{"compound": "Co2RhSb3", "space_group": "P2/m", "method": "r²SCAN+rVV10", "volume [Å³/atom]": 18.7}
{"compound": "cubic PtCoMnSi", "space_group": "No. 216", "method": "r2SCAN", "volume [Å³/atom]": 13.0}
{"compound": "triclinic MoCaO3", "space_group": "No. 2", "lab value": "MoCaO3 (Pnma): volume 11.84 Å³/atom (diffraction)", "method": "r2SCAN", "volume [Å³/atom]": 12.4}
{"compound": "MnTi2O6", "space_group": "I41md", "method": "r²SCAN+U", "volume [Å³/atom]": 10.1}